Calculated properties

Ag3Sb (P63/mmc); r2SCAN-L; V/N 19.8 Å³ per atom [expt.: Ag3Sb (Pmm2): volume = 18.93 Å³/atom (diffraction)]
Mn2Fe3Co2Ni3 (Pm), neutral Co vacancy (next to 2 Co, 4 Fe, 4 Mn and 2 Ni), 30-atom cell, from the pure elements; r2SCAN (remark: doubtful: it includes the strain energy of another functional's geometry); ΔE_f 1.01 eV
LiAuC2 (P-6m2), (11-20) surface, 9.4 Å film; HSE06; calculated VBM–CBM gap 2.27 eV
intermetallic Ta5Cu(110) slab (C2/m), thickness t = 9.6 Å; PBEsol; surface energy 2.90 J/m2
Cu3Al4 (R3m), (11-20) surface, 4.1 Å film; PET-OMat-S (machine-learned potential) (remark: doubtful: the cells may differ in a second way, such as a distortion that only some of them made, so their differences needn't come from the stated change); surface energy 1.14 J/m2
intermetallic Nb2W2Mo3(100) slab (C2/m), thickness t = 9.9 Å; HSE06; calculated VBM–CBM gap 0.00 eV
delafossite AgAlO2 (R-3m), S substituting for O, 1 in 26; r2SCAN; lattice parameter along the a axis 2.900 angstrom; c-axis lattice parameter 18.60 angstrom; mean distance between the dopant and its 4 nearest neighbours 2.259 angstrom; per-atom volume change ΔV/V_0 2.552 %
pyrite-type PbO2 (Pa-3), Sb substituting for Pb, 1 in 8; PBEsol (remark: doubtful); substitutional energy -2.48 eV
inverse perovskite Ca3OSn, point defect Br_O, 1 out of 8; HSE06 (remark: doubtful: it includes the strain energy of another functional's geometry); substitutional energy 5.25 eV
RhGaSb (F-43m), (110) surface, 10.8 Å film; r2SCAN+rVV10 (remark: doubtful: it includes the strain energy of another functional's geometry); surface energy 1.14 J/m2
ordered Sn0.5SiGe1.5C (Pmm2); r2SCAN; V/N 16.1 Å³ per atom
InVSe2 (indium vanadium selenide) (P-6m2), (11-20) surface plane, thickness t = 9.8 Å; r2SCAN; surface energy 0.70 J/m2